First-principles data

1. lithium molybdenum selenide LiMo3Se6 (P-3m1): vdW-DF-C09 volume per atom 18.9 Å^3/atom
2. bismuth indium gallium oxide BiInGa2O6 (R3), +2.4% shear strain between [1-100] and [0001]: PBE0@PBE calculated direct band gap 4.300 eV
3. CaF2-type platinum dialuminide, on the lattice of PtGa2: r2SCAN meta-GGA elastic constant C44 50.14 GPa, isotropic Poisson ratio (VRH) 0.350, longitudinal wave speed cL in a polycrystal 4.920 km s⁻¹, shear sound speed (polycrystalline) 2.362 km s⁻¹, Debye temperature from elastic constants 305.1 K
4. AlCu (R-3m): DFT (PBE) a 2.781 Å, unit cell dimension c 12.38 Å, ρ_calc 5.441 g/cm³, mean nearest-neighbour distance 2.614 Å, minimum first-shell distance around Al 2.614 Å, longest Al–X distance (X = first-shell neighbor) 2.781 Å [lab value: AlCu (body-centered orthorhombic): density = 5.13 g/cm³]
5. HfSi2O6 (C222): DFT (PBEsol) effective mass of electrons 0.57 m₀
6. YSc2N3 (P-3m1): rSCAN effective mass of electrons 0.22 m₀
7. CSi3 (P3m1), -0.5% uniaxial strain along [0001]: DFT (PBE) (remark: without LO-TO splitting) highest optical phonon frequency at Γ 705 cm⁻¹
8. lanthanum yttrium aluminum oxide LaYAl2O6 (I-42m), -3.6% biaxial strain in the (001) plane, other dimensions held: DFT (PBEsol) mean nearest-neighbour distance 1.950 Å, minimum first-shell distance around La 2.446 Å, longest La–X distance (X = first-shell neighbor) 2.801 Å
9. cobalt nickel germanide CoNiGe4 (P4/nmm): MACE-MPA-0 (machine-learned potential) Voigt–Reuss–Hill shear modulus 39.83 GPa, VRH Young's modulus 107.8 GPa, elastic constant C11 173.5 GPa, elastic constant C12 102.2 GPa, elastic constant C13 91.29 GPa, elastic constant C33 185.4 GPa
10. alpha-germanium(II) selenide (Pnma): rVV10 a 11.26 Å, unit-cell parameter b 3.947 Å, unit cell dimension c 4.491 Å, ρ_calc 5.046 g/cm³, mean nearest-neighbour distance 2.618 Å, minimum nearest-neighbour distance for Ge 2.618 Å [lab value: a = 10.833, b = 3.836, c = 4.395 Å (orthorhombic alpha-GeSe, single crystal, 250.7 K, Pnma setting, single-crystal XRD, on the paper's own axes), density = 5.6 g/cm³ (orthorhombic, 298 K)]
11. AlBNP (P-6m2): DFT-LDA hole conductivity effective mass (directional harmonic mean) 0.194 m₀
12. ordered Hg0.25Cd0.75S0.5Se0.5 (P3m1), +2% biaxial strain in the (0001) plane: MACE-MPA-0 (machine-learned potential) E_strain 5.449 meV per atom, mean in-plane stress (negative in compression) 1.510 GPa
13. ordered Ga1.5Al0.5AsBi (Pm), -2% biaxial strain in the (001) plane: DFT (PBEsol) D(E) averaged from about 0.2 eV below to about 0.2 eV above EF 0.098 states/eV per atom
14. Na2Li2OS (R-3m): revPBE+D3(BJ) calculated bandgap 2.03 eV
15. cesium tungsten chromium oxide CsW2CrO7 (P2_1): PBE+U volume per atom 14.9 Å^3/atom
16. ordered W0.5Mo0.5SSe (Cm), +1.5% biaxial strain in the (100) plane, other dimensions held: r²SCAN+D3(BJ) calculated bandgap 0.85 eV [lab value: W0.5Mo0.5SSe (alloy, P63/mmc): optical gap = 1.74 eV (nanostructure, UV-Vis absorbance)]
17. ordered Mg0.25Cd0.5Zn0.25O (P3m1): SevenNet-l3i5 (machine-learned potential) elastic constant C44 24.51 GPa, isotropic Poisson ratio (VRH) 0.376, longitudinal wave speed cL in a polycrystal 5.160 km s⁻¹, shear sound speed (polycrystalline) 2.302 km s⁻¹, Debye temperature from elastic constants 316.1 K
18. YScInN3 (P3m1), -1.6% biaxial strain in the (10-10) plane: DFT (PBEsol) unit cell dimension c 7.823 Å, ρ_calc 6.495 g/cm³, mean nearest-neighbour distance 2.278 Å, minimum first-shell distance around In 2.294 Å, longest In–X distance (X = first-shell neighbor) 2.382 Å, out-of-plane strain normal to (10-10) 1.030 %
19. SrRuO3 (I4/mcm), +3.6% uniaxial strain along [100]: DFT (PBEsol) D(E) averaged from about 0.2 eV below to about 0.2 eV above EF 0.621 states/eV per atom, spin polarisation near the Fermi level -18.33 %, largest atomic spin magnetic moment 1.017 Bohr magnetons, E_strain 8.604 meV per atom, uniaxial stress σ (positive in tension) 6.373 GPa [lab value: unstrained SrRuO3 (Pnma): ordered moment = 1.4 μB (for Ru, neutron powder diffraction)]
20. AgAu3Se2 (R-3m): DFT (PBE) lowest zone-center optical phonon frequency (negative if imaginary) 42.14 cm⁻¹
21. Cd2Zn3Se3Te2 (R3m): MACE-MPA-0 (machine-learned potential) lowest zone-center optical phonon frequency (negative if imaginary) 23.23 cm⁻¹
22. lead mercury fluoride PbHgF3 (R3c), on the lattice of CaHgF3: DFT (PBEsol) mean nearest-neighbour distance 2.382 Å, avg. NN distance at the Pb site (6 neighbors) 2.405 Å
23. rocksalt scandium monoselenide (Fm-3m), +2.4% uniaxial strain along [111], other dimensions held: WC calculated bandgap 0.00 eV
24. ilmenite-type magnesium metastannate: PET-MAD-S 1.6 (machine-learned potential) volume per atom 11.3 Å^3/atom
25. 3R-WS2 (R3m), at 0.5 GPa: rev-vdW-DF2 volume per atom 17.8 Å^3/atom [lab value: WS2 (R3m) at ambient pressure: volume = 17.74 Å³/atom (diffraction)]
26. orthorhombic dicadmium stannate: DFT (PBE) lowest zone-center optical phonon frequency (negative if imaginary) 70.91 cm⁻¹
27. 3R-MoS2 (R3m): SevenNet-l3i5+D3(BJ) (machine-learned potential) (remark: without LO-TO splitting) highest optical phonon frequency at Γ 460 cm⁻¹ [lab value: MoS2 (P63/mmc): highest zone-centre phonon = 470 cm⁻¹ (300 K, infrared reflectivity)]
28. NaVO2 (R-3m): DFT (PBEsol) (remark: not the ground state; without LO-TO splitting) highest optical phonon frequency at Γ 552 cm⁻¹
29. HInO2 (Pmn2_1): r2SCAN meta-GGA a 3.299 Å, unit-cell parameter b 4.597 Å, unit cell dimension c 5.300 Å, ρ_calc 6.109 g/cm³, mean nearest-neighbour distance 1.432 Å [lab value: a = 3.27, b = 4.56, c = 5.26 Å (diffraction, on the paper's own axes), density = 6.25 g/cm³ (X-ray density)]
30. LiAgTa2O6 (R32): MACE-MPA-0 (machine-learned potential) enthalpy of formation -2.49 eV per atom
31. germanium, at 2.5 GPa: DFT-LDA relative enthalpy ΔH vs. the R-3 polymorph -101.1 meV per atom
32. indium orthoniobate (P-4m2), at 6 GPa: DFT-LDA (remark: doubtful) effective mass of electrons 0.67 m₀